[GFN1-xTB (tight binding)] TaNb3S8 in P2/m, no. 10, (001) plane strained biaxially by +0.75% (remark: doubtful: this method may have relaxed the cell to another structure than the given one): calculated bandgap energy = 0.00 eV
[GGA-PBEsol] ZrSi4C3Ge2 in R3m, at 9 GPa (remark: doubtful: the cells may differ in a second way, such as a distortion that only some of them made, so their differences needn't come from the stated change): cell volume per atom = 13.1 Å³ per atom
[PW91] NiBi2S2Te2, atomically thin sheet: net magnetic moment μ = 0.28 μB/atom
[PET-MAD-S 1.6 (machine-learned potential)] AlB2N3 in Cmcm, no. 63 (remark: doubtful: it includes the strain energy of another functional's geometry): formation enthalpy = -1.08 eV per atom
[PET-OMAD-S (machine-learned potential)] Sn3C2Ge in P3m1: elastic stiffness c44 = 38.24 GPa
[GGA-PBEsol] distorted inverse spinel LiCuVO4, (010) plane strained biaxially by -3%: length of lattice vector a = 5.468 Å, lattice parameter b = 5.868 Å, c-axis lattice parameter = 8.449 Å, density = 4.543 g/cm^3, average nearest-neighbor distance ⟨dNN⟩ = 1.799 Å, smallest first-neighbour distance of oxygen = 1.673 Å; vs experimental value: LiCuVO4 (Imma): a = 5.645, b = 5.8, c = 8.747 Å (X-ray diffraction, on the paper's own axes)
[GGA-PBEsol] Pb2ZrNbO6 in P4/mmm, started as Pmmm: density of states N(E) averaged over approximately EF ± 0.2 eV = 0.357 states/eV per atom, total energy with respect to the P4/mmm structure = 0.00 meV atom⁻¹
[GGA-PBEsol] Zn3S2Se in P3m1: calculated direct band gap = 1.496 eV